Task: estimate the Stillinger-Weber (force field) result for tetragonal Zn3S2Te (I-4m2) ((001) biaxial strain, ε = -1.5%).
Answer: lowest optical phonon at the zone centre (negative if imaginary) 90.87 cm⁻¹

Q: What does GGA-PBE give for hexagonal WAsI (P-6m2) (under 1 GPa pressure)?
A: The density of states within about 0.2 eV of the Fermi level is 0.748 states/eV per atom.

Q: What does SCAN give for monoclinic ZrGe3O8 (P2/c) (25% unlike-species pairs, P2/c ordering) (remark: doubtful: it includes the strain energy of another functional's geometry)?
A: The energy relative to the C222 order is -19.86 meV/atom.

Q: What does GGA-PBE give for BiAlO3 (R-3c)?
A: The volume is 11.2 Å³ per atom.

Q: What does r²SCAN give for NiAs-type ZrTe?
A: The volume is 24.1 Å³ per atom.
In the lab, ZrTe (P63/mmc) shows a volume of 22.75 Å³/atom (diffraction).

Q: What does HSE06 give for cubic SrTiO3 (Pm-3m) (+1% biaxial strain in the (001) plane, other dimensions held)?
A: The theoretical smallest direct gap is 3.576 eV.
When unstrained SrTiO3 (cubic perovskite, Pm-3m) is measured, the smallest direct gap is 3.75 eV (Γ-Γ).

Q: What does PBE+D3(BJ) give for tetragonal CdSnO2 (P4mm)?
A: The theoretical smallest direct gap is 1.093 eV.

Q: What does rigid-ion Morse (force field) give for trigonal ordered Mg0.25Zn0.75O (P3m1) ((0001) biaxial strain, ε = -1%)?
A: The volume is 11.7 Å³ per atom.

Q: What does EAM (force field) give for D022 TiAl3 (I4/mmm) (at 4.5 GPa) (remark: doubtful: it relaxed to a cell whose proportions differ from the given one's by over 8%)?
A: The lowest optical phonon at the zone centre (negative if imaginary) is 237.8 cm⁻¹.

Q: What does GGA-PBE give for KBiTe2 (R-3m) (-0.8% biaxial strain in the (0001) plane) (remark: doubtful)?
A: The mean electronic relative permittivity is 11.37 and the long-wavelength refractive index (mean over directions) is 3.372.

Q: What does GGA-PBE give for rhombohedral ordered SnS1.75Se0.25 (R3m) (under uniaxial strain of +1.5% in the [1-100] direction)?
A: The lattice constant a is 7.610 Å, the lattice constant c is 18.18 Å, the density is 4.292 g/cm³, the mean distance to the nearest neighbour is 2.611 Å, the shortest distance from Sn to its first shell of neighbours is 2.595 Å and the longest distance from Sn to its first shell of neighbours is 2.739 Å.

Task: estimate the r²SCAN result for monoclinic Cd6SeTe5 (P2/m).
Answer: formation energy -0.43 eV per atom

Task: estimate the PET-OMat-S (machine-learned potential) result for orthorhombic Sr2PbO4 (Pbam) (under uniaxial strain of -0.75% in the [100] direction).
Answer: energy relative to the unstrained cell 0.364 meV/atom and uniaxial stress, positive in tension -0.985 GPa

Q: What does GGA-PBEsol give for monoclinic ordered RuGe0.5Si0.5 (P21) (under 1.5 GPa pressure)?
A: The theoretical band gap is 0.15 eV.
Experiment gives RuGe0.5Si0.5 (alloy, P213) at ambient pressure a band gap of 0.2 eV (electrical transport).

Task: estimate the GGA-PBE result for cubic WMn2Al (Fm-3m).
Answer: formation energy -0.22 eV per atom

Q: What does LDA give for trigonal ordered GaTe0.25Se0.75 (P3m1) (remark: doubtful: the gap is so narrow that the bands may be inverted)?
A: The hole mass (harmonic mean over directions) is 0.095 m_e.

Task: estimate the r²SCAN+D3(BJ)-ATM result for rock-salt MgS (Fm-3m) (under 10 GPa pressure).
Answer: volume 15.7 Å³ per atom
Experimentally, MgS (Fm-3m) at ambient pressure has a volume of 17.61 Å³/atom (diffraction).

Task: estimate the HSE06 result for a 2D form of ScBCO (at the lattice parameters of GaBCO).
Answer: theoretical band gap 0.78 eV

Task: estimate the r²SCAN result for orthorhombic ordered Zn0.5Hg0.5S0.5Se0.5 (Pmm2) ((001) biaxial strain, ε = +1.5%).
Answer: longest distance from Zn to its first shell of neighbours 2.466 Å and strain normal to the (001) plane -2.008 %

Q: What does GGA-PBE give for Ba2SnTiO6 (P4/mmm)?
A: The theoretical smallest direct gap is 1.563 eV.

Q: What does PET-MAD-S 1.6 (machine-learned potential) give for clinoenstatite-type MgGeO3 (under uniaxial strain of +3.6% in the [001] direction)?
A: The energy relative to the unstrained cell is 9.389 meV/atom and the uniaxial stress, positive in tension is 7.731 GPa.

Task: estimate the RPBE result for trigonal LaTiO3 (P3m1).
Answer: density of states within about 0.2 eV of the Fermi level 0.456 states/eV per atom, spin polarisation near the Fermi level 99.28 % and largest spin moment on one atom 0.787 μB
In the lab, LaTiO3 (orthorhombic perovskite, GdFeO3-type, Pnma) shows an ordered moment of 0.57 μB (for Ti, neutron powder diffraction).

Task: estimate the GFN1-xTB (tight binding) result for trigonal ordered Si0.5Ge0.25Sn0.25 (P3m1) ((0001) biaxial strain, ε = +1.5%) (remark: without LO-TO splitting).
Answer: highest zone-center phonon 370 cm⁻¹

Q: What does GGA-PBEsol give for TiVCSn (Pmm2) (at 10 GPa)?
A: The density of states within about 0.2 eV of the Fermi level is 0.819 states/eV per atom.